Computed values

| crystal | symmetry | system | theory | remark | result | measured |
|---|---|---|---|---|---|---|
| potassium tin arsenide K₂SnAs₂ | Ibam | -0.8% uniaxial strain along [010] | r2SCAN meta-GGA | - | reciprocal of the direction-averaged inverse hole effective mass 1.357 m_0; total energy per atom referenced to zero strain 0.201 meV per atom; stress along the uniaxial loading direction (positive for tension) -0.219 GPa | - |
| PbMg₇S₆Se₂ | P3m1 | - | r2SCAN meta-GGA | doubtful | reciprocal of the direction-averaged inverse hole effective mass 7.067 m_0 | - |
| C15 NbCo₂ | - | - | r2SCAN meta-GGA | - | density of electronic states g(E) within roughly 0.2 eV on either side of the Fermi level 1.475 states/eV per atom; polycrystalline shear modulus in the Voigt-Reuss-Hill approximation 129.2 GPa; E_VRH 331.7 GPa; elastic stiffness c11 401.0 GPa; elastic stiffness c12 182.5 GPa; elastic stiffness c44 144.6 GPa | Young's modulus 290 GPa (nanoindentation) |
| Ti₂P₂O₉ | P2₁/c | -1.6% uniaxial strain along [010] | DFT (PBEsol) | - | average volume per atom 15.2 Å3/atom | unstrained Ti2P2O9 (P-1): volume 14.88 Å³/atom (diffraction) |
| nitrogen | P6₃/mmc | +2% biaxial strain in the (0001) plane, other dimensions held | DFT-LDA | - | reciprocal of the direction-averaged inverse hole effective mass 2.503 m_0; total energy per atom referenced to zero strain -0.481 meV per atom; direction-averaged in-plane stress σip (positive for tension) 0.181 GPa | - |
| cubic potassium tantalate | - | +2% biaxial strain in the (110) plane | MACE-MPA-0 (machine-learned potential) | - | total energy per atom referenced to zero strain 11.04 meV per atom; direction-averaged in-plane stress σip (positive for tension) 6.578 GPa | - |
| Co₂PdCu₂ intermetallic | C2/m | spins 120° spiral | AM05 | - | calculated band-gap energy 0.00 eV | - |
| Ni₈AuInSn₂ intermetallic | P3m1 | - | r2SCAN+SOC | - | average volume per atom 13.4 Å3/atom | - |
| Sc₂Cu₉Ga intermetallic | P4/mmm | - | HISS | - | average volume per atom 14.0 Å3/atom | - |
| lead hafnium zirconium fluoride Pb₂HfZrF₁₂ | C222 | - | r2SCAN meta-GGA | - | reciprocal of the direction-averaged inverse hole effective mass 0.914 m_0 | - |
| AuPd₂InSn₄ intermetallic | P-3m1 | - | HSE06 hybrid DFT | - | density of electronic states g(E) within roughly 0.2 eV on either side of the Fermi level 0.352 states/eV per atom | - |
| CaZn2S3 | C2/m | - | WC | - | ΔHf -1.18 eV per atom | - |
| C₉H₅N | P-1 | - | rVV10 | - | calculated band-gap energy 2.76 eV | - |
| Cr2Co8In5Ga | I4/mmm | - | mBEEF | - | density of electronic states g(E) within roughly 0.4 eV on either side of the Fermi level 0.703 states/eV per atom; spin polarization ratio near the Fermi energy -9.37 %; largest atomic spin magnetic moment 1.852 μ_B | - |
| LiPO2 | P21/m | - | MS2 | doubtful: it includes the strain energy of another functional's geometry | ΔHf -1.73 eV per atom | - |
| Ge₂Si | I4/mmm | - | r2SCAN-L | - | density of electronic states g(E) within roughly 0.2 eV on either side of the Fermi level 0.450 states/eV per atom; average band velocity magnitude at EF 10.99 10⁵ m/s | - |
| Ge₆SnSi₃C₆ | Pm | - | rSCAN | - | me* 0.31 m_0 | - |
| CoCu₂Al₂ intermetallic | Imm2 | - | PET-OMat-S (machine-learned potential) | - | average volume per atom 12.7 Å3/atom | - |
| indium vanadium fluoride In₂VF₆ | C2/m | spins alternating (010) planes | HSE06 hybrid DFT | - | largest atomic spin magnetic moment 1.009 μ_B | - |
| SbNO | I2₁2₁2₁ | -3% uniaxial strain along [001] | r2SCANh | - | calculated minimum direct energy gap 2.755 eV | - |
| Hf₂Zr₂Se₇Te | Pm | -1.5% uniaxial strain along [100] | HSE06+D3 | - | calculated minimum direct energy gap 0.516 eV; total energy per atom referenced to zero strain 2.037 meV per atom; stress along the uniaxial loading direction (positive for tension) -1.615 GPa | - |
| ordered InAs₀.₂₅Sb₀.₇₅ | I-42m | - | SOGGA | - | average volume per atom 32.6 Å3/atom | - |
| TaMoSi₂C₄ | P3m1 | P3m1 order with 40% unlike pairs | PBEsol+DMFT | - | max. long-lived d moment (PM state) 0.201 μ_B; max. instantaneous d moment 1.762 μ_B; quasiparticle mass enhancement 1/Z 1.081 | - |
| Co₄Ga intermetallic | I4/m | - | DFT (PBEsol) | - | a-axis lattice constant 5.546 Å; lattice parameter c 3.518 Å; density ρ 9.375 g cm⁻³; mean nearest-neighbour (NN) spacing 2.433 Å; smallest first-neighbour distance of gallium 2.493 Å; longest Ga bond length in the first coordination shell 2.494 Å | - |